AM05 predicts that rock-salt ZnTe [Fm-3m] has a V/N of 23.1 A^3/atom. When ZnTe (F-43m) is measured, the volume is 28.22 Å³/atom (diffraction).
r²SCAN+rVV10 predicts that 3R-MoS2 [R3m, No. 160] (uniaxial [0001] strain of +3%) has a V/N of 18.5 A^3/atom. Measurements on unstrained MoS2 (R3m) find a volume of 17.68 Å³/atom (diffraction).
DFT-PBEsol gives BaNb2O6 [C2/m] (-2.4% uniaxial strain along [001]) a V/N of 15.2 A^3/atom. Measurements on unstrained BaNb2O6 (P21/c) find a volume of 13.86 Å³/atom (diffraction).
PET-MAD-S 1.6 (machine-learned potential) predicts that HfTiSi [I4/mmm, No. 139] has a V/N of 17.1 A^3/atom.
DFT (r2SCAN) predicts that CaIn2SnO6 [R3] (+0.75% biaxial strain in the (10-10) plane) has a V/N of 13.1 A^3/atom.
HISS predicts that Pt2IrCu3 [P4/mmm, No. 123] has a V/N of 13.3 A^3/atom.
hybrid DFT (HSE06) predicts that MgSc3O [Pm-3m, No. 221] has a V/N of 17.9 A^3/atom.
r²SCAN+rVV10 gives RuNO2F6 [Cmmm, No. 65] (at 1.5 GPa) a V/N of 11.8 A^3/atom.
hybrid DFT (HSE06) gives NaTl2TaO4 [Cm, No. 8] a V/N of 19.6 A^3/atom.
MACE-MPA-0 (machine-learned potential) predicts that Na3Ag3Sb2 [R-3m, No. 166] has a V/N of 26.8 A^3/atom.
PET-OMat-S (machine-learned potential) predicts that monoclinic HfO2 [P21/c, No. 14] (-1% biaxial strain parallel to (010)) has a V/N of 11.5 A^3/atom. Measurements on unstrained HfO2 (P21/c) find a volume of 11.53 Å³/atom (diffraction).
DFT (LDA) predicts that Cu2CdGeSTe3 [Cm, No. 8] has a V/N of 25.0 A^3/atom.
OFR2 gives TlHfS2Cl [P21/m, No. 11] a V/N of 25.4 A^3/atom.
MS1 gives Ba2S3 [Cmc21, No. 36] a V/N of 30.6 A^3/atom.
PET-OMat-S (machine-learned potential) gives SrCuSi [P63/mmc, No. 194] a V/N of 22.8 A^3/atom.
r²SCAN+D3(BJ)-ATM+SOC predicts that Rb3Au2I [Immm, No. 71] has a V/N of 43.9 A^3/atom.